Within WC, antiperovskite Cu3PdN is found to have a density of states within about 0.4 eV of the Fermi level of 0.142 states/eV per atom.
Within PBE, Cl_S (site 3 of 6) in monoclinic PdZrWS6 (#8) (1 in 18) (remark: doubtful: it includes the strain energy of another functional's geometry) is found to have a substitution energy of -0.8 eV.
the tungsten(110) surface (11.3 Å film) was studied in PBE, where its work function equals 4.8 eV. As measured, the (110) surface of W (Im-3m) has a work function of 5.25 eV ((110) face, clean surface before Cs exposure).
C_N (next to 3 Mo and 3 W) in trigonal TaW2Mo2N5 (#156) (1 in 20) was studied in r²SCAN+D3(BJ)-ATM, where its density of states within about 0.4 eV of the Fermi level equals 0.435 states/eV per atom.
the hexagonal tungsten mononitride(10-10) surface (#186) (7.5 Å film) was studied in PBEsol, where its density of states within about 0.4 eV of the Fermi level equals 0.577 states/eV per atom.
Within LDA, a sheet of graphite (carbon) (#194) (1 layer) is found to have a cleavage energy of 0.1 J/m2.
P_Se (site 3 of 5) in monoclinic Hf4Se5Te3 (#8) (20% P) was studied in PBE+D3(BJ), where its density of states within about 0.4 eV of the Fermi level equals 0.295 states/eV per atom.
Within LDA, the orthorhombic InAl3(110) surface (#47) (4.8 Å film) (remark: doubtful) is found to have a density of states within about 0.2 eV of the Fermi level of 0.540 states/eV per atom.
Within SCAN, fcc titanium is found to have a density of states within about 0.2 eV of the Fermi level of 1.534 states/eV per atom and a mean Fermi velocity of 3.623 10⁵ m/s.
Within PBEsol, neutral V_Pt in tetragonal PtAu (#123) (32-atom cell) is found to have a mean outward shift of the defect site's first shell of neighbours of -0.039 Å and a largest shift of a host atom of 0.068 Å.
chalcopyrite AgGaSe2 (I-42d) was studied in HSE06@PBE, where its computed band gap equals 1.3 eV. Experimentally, it has a band gap of 1.83 eV.
Na3Ba2SrP3 (Amm2) was studied in r²SCAN+SOC, where its volume equals 27 Å³/atom.